{"compound": "Ba4Y3LuO10", "space_group": "#8", "method": "DSH+SOC", "calculated E_gap [eV]": 5.57}
{"compound": "RuSi", "space_group": "#63", "system": "on the lattice of PtSi", "method": "DFT-HSE06", "calculated E_gap [eV]": 0.00, "experiment": "unstrained RuSi (P213): band gap 0.31 eV (activated resistivity)"}